First-principles data

## K₂PH₂ [#44], start: HSE06
derived from G0W0@HSE06 results
E_g(G0W0) − E_g(HSE06): 1.12 eV

## AgMnF₃ [#62]
r2SCAN+U results
maximum local magnetic moment: 4.26 μB
net magnetization: 0.00 T
lowest energy among non-FM spin configurations, referenced to FM: -23 meV per magnetic atom

## Mn2NbO6 [P42/mnm]
r2SCAN results
maximum local magnetic moment: 2.74 μB
net magnetization: 0.00 T
abs((N_↑ − N_↓)/(N_↑ + N_↓)) at E_F: 0.0 %
lowest energy among non-FM spin configurations, referenced to FM: -17 meV per magnetic atom

## Na₂IrO₄ [#14]
r2SCAN+rVV10 results
E_form: -1.3 eV/atom

## half-Heusler ZrPdSn
r2SCAN+rVV10 results
atomic volume: 21 Å³ per atom
experiment: volume 21.05 Å³/atom (diffraction)

## Rb3NiO2 [P42/mnm]
r2SCAN+rVV10 results
D_calc: 4.11 g/cm3
E_hull (compound itself excluded from the hull): -34 meV/atom
cohesive energy E_c: 3.33 eV/atom

## AlBO₃ [#9]
r2SCAN results
atomic volume: 10 Å³ per atom
experiment: AlBO3 (R-3c): volume 7.91 Å³/atom (diffraction)

## CsAuO₂ [#63]
r2SCAN results
net magnetic moment μ: 0.0 μB per atom

## Tl₂PbMgTe₄ [#121]
HSE06 results
calculated E_g: 0.5 eV

## LiAgMn₂O₅ [#12]
r2SCAN+U results
calculated E_g: 1.6 eV

## BiZnO₂Cl [#99]
HSE06+D3 results
atomic volume: 17 Å³ per atom

## RbOH [#11]
r2SCAN+rVV10 results
D_calc: 3.50 g/cm3
E_hull (compound itself excluded from the hull): 22 meV/atom
cohesive energy E_c: 3.44 eV/atom
experiment: density 3.203 g/cm³ (284 K)

## Tl2MgF4 [I4/mmm]
PBE results
calculated smallest direct band-gap energy E_g,dir: 3.72 eV

## InBr [#221]
r2SCAN results
ion-clamped dielectric constant (r²SCAN): 7.64
experiment: InBr (Cmcm): electronic permittivity 6.5

## WMoO₃ [#161]
r2SCAN+U results
D_calc: 9.08 g/cm3
E_hull (compound itself excluded from the hull): 169 meV/atom

## CaBiBr2 [R-3m]
r2SCAN+rVV10 results
atomic volume: 34 Å³ per atom

## LiF·2H₂O [#122]
G0W0 with the Bethe-Salpeter equation (from r2SCAN) results
G0W0-BSE energy of the first direct exciton: 9.25 eV
calculated exciton binding energy E_b accounted for in the optical band gap: 1.88 eV

## K2AgAs [Cmcm]
r2SCAN+rVV10 results
D_calc: 3.74 g/cm3
E_hull (compound itself excluded from the hull): -40 meV/atom
cohesive energy E_c: 2.51 eV/atom

## NbFeP [#62]
r2SCAN results
bulk elastic modulus: 266 GPa

## YZr₃Si₄ [#51], compare: mixture
PBE results
electronic band gap at the PBE level: 0.00 eV

## Cs₂GaAlH₄ [#11]
r2SCAN results
net magnetic moment μ: 0.0 μB per atom

## EuInBS4 [Cc]
r2SCAN+rVV10 results
net magnetic moment μ: 1.0 μB per atom

## Cr₂CF₂ [#160]
r2SCAN+rVV10 results
maximum local magnetic moment: 2.33 μB
net magnetization: 0.00 T

## K₂NaTiF₆ [#71]
r2SCAN+U results
calculated E_g: 2.0 eV